TaMoW2 (Fm-3m) by optB88-vdW → volume 16 Å³ per atom
SrCaZnN₂ (I4mm) by PET-OMAD-S (machine-learned potential) → volume 17 Å³ per atom
SC16 GaAs (Pa-3) by LDA → volume 20 Å³ per atom; vs measured: GaAs (F-43m): volume = 22.59 Å³/atom (diffraction)
MgSc₂Se (R-3m) by optB86b-vdW → volume 23 Å³ per atom
PbScO₂F (P2₁/m) by HSE06 → volume 16 Å³ per atom
Sc4S3O4 (Amm2) by SevenNet-0+D3(BJ) (machine-learned potential) → volume 14 Å³ per atom
Mg2ZnO3 (Cc) by LDA → volume 12 Å³ per atom
Ti₃Se₂ (I4/mmm) by HSE06+D3(BJ) → volume 17 Å³ per atom
RaPdBr₆ (R-3m) by r²SCAN → volume 32 Å³ per atom
21R-SiC, +3.6% uniaxial strain along [1-100] by Tersoff (force field) → volume 11 Å³ per atom; vs measured: unstrained SiC (P3m1): volume = 10.35 Å³/atom (diffraction)
SrNiZnAl₂ (I4mm) by HISS → volume 19 Å³ per atom
VAlC2 (P3m1) by r²SCAN → volume 11 Å³ per atom